Simulation summary

| compound | symmetry | system | theory | remark | result | experiment |
|---|---|---|---|---|---|---|
| beta-Al2TiO5 | Cmcm | Sb substituting for Ti, 1 in 6 | GGA-PBEsol | - | net magnetic moment of the simulation cell (spin only) 1 μB; maximum atom-resolved spin moment 0.153 μB | - |
| orthorhombic Rb₂CoSe₂ | Ibam | - | SOGGA11 | not the ground state | maximum atom-resolved spin moment 2.276 μB | - |
| hexagonal Hf₃Pd₂CuZn₃ | P6̄2m | - | PET-OMat-S (machine-learned potential) | - | C44 69.50 GPa; Hill-averaged Poisson ratio 0.333 | - |
| CdZn3S4 | R3m | (11-20) surface, 5.8 Å film | HSE06 | - | calculated Eg^dir 3.363 eV | Cd0.25Zn0.75S (alloy, P63mc): band gap 3.2 eV (film, optical absorption) |
| chalcopyrite AgAlTe₂ | - | W dopant on an Ag site, 1/8 substitution | TM | doubtful: it includes the strain energy of another functional's geometry | substitution energy 5.0 eV | - |
| Mn2CoGe | P4/mmm | As substituting for Ge, 1 in 8 | GGA-PBEsol | - | DOS near EF (about ±0.4 eV) 0.895 states/eV per atom; spin polarization around the Fermi energy -10.97 %; net magnetic moment of the simulation cell (spin only) 40.13 μB; maximum atom-resolved spin moment 2.198 μB | - |
| Bi₄Sb₂SeTe₈ | - | neutral Bi vacancy (next to 2 Se and 4 Te) in a sheet, supercell size: 30 atoms, reference: pure elements | HSE06 | doubtful: it includes the strain energy of another functional's geometry | formation energy 2.0 eV | - |
| Ba3Mg2In7 | R-3m | - | HSE03 | - | DOS near EF (about ±0.4 eV) 0.420 states/eV per atom | - |
| monoclinic Zn₂SnGeAs₄ | C2 | - | sX-LDA | - | calculated band gap 0.7 eV | - |
| AlGeO3 | P-31m | (10-10) surface, 8.4 Å film | GGA-PBEsol | - | E_surf 1.4 J/m² | - |
| hexagonal Zr₃Rh₂PdAl₃ | P6̄2m | - | GGA-PBEsol | - | mean atomic volume 17 Å³ per atom | - |
| Sc2Pt3Sn | P-3m1 | (10-10) surface, 11.9 Å film | r2SCAN+SOC | doubtful: it includes the strain energy of another functional's geometry | E_surf 1.2 J/m² | - |
| orthorhombic Mg₃V₂O₈ | Cmce | H dopant on an O site (site 1 of 3), 1/16 substitution | MS-PBEl | - | calculated largest spacing between adjacent energy levels near the Fermi level 2.545 eV; calculated ε(lowest unoccupied) − ε(highest occupied) 0.770 eV | undoped Mg3V2O8 (Cmce): optical gap 3.85 eV (fundamental absorption boundary, optical absorption) |
| orthorhombic CuGeO3 | Pmma | sheet, 1 layer | LDA+U | not the ground state | magnetization M 0.2 μB per atom | - |
| trigonal CdZn₅S₅Te | P3m1 | - | M08-HX | - | calculated largest spacing between adjacent energy levels near the Fermi level 3.447 eV; calculated ε(lowest unoccupied) − ε(highest occupied) 3.447 eV | - |
| trigonal Ti₃IrCo₂ | P3̄m1 | - | r²SCAN | - | DOS near EF (about ±0.4 eV) 0.579 states/eV per atom; spin polarization around the Fermi energy 58.48 %; maximum atom-resolved spin moment 1.592 μB | - |